DFT results

| Compound | Symmetry | System | Method | Result | lab value |
|---|---|---|---|---|---|
| Li4In | R-3m | compare: mixture | DFT-LDA | theoretical Kohn–Sham gap in the local-density approximation (LDA) 0.00 eV | - |
| Mn3CrRh4Te4 | P-4m2 | - | r2SCAN meta-GGA | ρ 8.18 g/cm^3; cohesive energy per atom 4.06 eV per atom; Fermi-level density of states 0.49 per eV per atom | - |
| tellurium dioxide | Fdd2 | - | HSE06 hybrid DFT | theoretical lowest direct bandgap 5.20 eV | TeO2 (alpha-TeO2 (paratellurite), P41212): smallest direct gap 3.79 eV (powder, diffuse reflectance spectroscopy) |
| BaCd2As2 | I4/mmm | - | r2SCAN meta-GGA | net magnetization 0.00 Bohr magnetons per atom | - |
| HBO2 | Pna21 | - | r2SCAN meta-GGA | theoretical energy band gap 7.81 eV | - |
| sodium perchlorate | P3121 | - | DFT (PBE) | modulus of rigidity 6.7 GPa; Young's modulus 17 GPa | - |
| potassium orthovanadate | P-1 | - | HSE06 hybrid DFT | theoretical energy band gap 5.60 eV | - |
| Rb2SnTe5 | I4/mcm | - | r2SCAN meta-GGA | formation energy -0.66 eV per atom | - |